Calculated properties

Task: estimate the PW91 result for KCrSe2 (space group R-3m) (biaxially strained by +1.5% in the (0001) plane).
Answer: maximum atom-resolved spin moment 3.144 μB

Q: What does TPSS give for Sr2TiMnO6 (space group P4/mmm) (remark: not the ground state)?
A: The maximum atom-resolved spin moment is 2.400 μB.

Task: estimate the HSE06 result for a two-dimensional crystal of TiCl3.
Answer: maximum atom-resolved spin moment 0.919 μB

Q: What does WC give for ScFeO3 (space group R-3) (in the GaFeO3 lattice)?
A: The maximum atom-resolved spin moment is 3.809 μB.
Measurements on unstrained ScFeO3 (R3c) find an ordered moment of 3.71 μB (for Fe, roughly, at 5 K).

Task: estimate the r2SCAN result for Ca2ScMnO5 (space group Ima2).
Answer: maximum atom-resolved spin moment 3.690 μB

Q: What does PBE give for KMnO2 (space group I-4) (on the lattice of KCoO2)?
A: The maximum atom-resolved spin moment is 3.030 μB.

Task: estimate the PBE result for K4Ni7Ge2 (space group R-3m).
Answer: maximum atom-resolved spin moment 0.580 μB

Q: What does r2SCAN+rVV10 give for NiBr2 (space group R-3m) ((0001) plane strained biaxially by +2.4%, remaining dimensions unchanged)?
A: The maximum atom-resolved spin moment is 1.518 μB, the E_strain is 9.070 meV atom⁻¹ and the mean in-plane stress σ_∥ (positive = tensile) is 2.568 GPa.
Experiment gives unstrained NiBr2 (CdCl2 type, R-3m) an ordered moment of 2 μB (for Ni).